Calculated properties

Compound	Space group	System	Theory	Result	lab value
B3As2Sb	P3m1	-1.5% (10-10) biaxial strain	GW (G0W0@r2SCAN)	calculated band gap E_g 1.19 eV	-
SiO2	P6322	-	DFT-PBEsol	volume per atom 15.9 Å³ per atom	SiO2 (P3121): volume 12.58 Å³/atom (diffraction)